How well do first-principles methods describe La3Si6N11 (P4bm)?

Volume
- calculated, DFT-HSE06: 12.54 Å³/atom
- calculated, DFT-r2SCAN: 12.61 Å³/atom
- calculated, r²SCAN+rVV10: 12.52 Å³/atom
- measured: 12.59 Å³/atom (293 K, diffraction)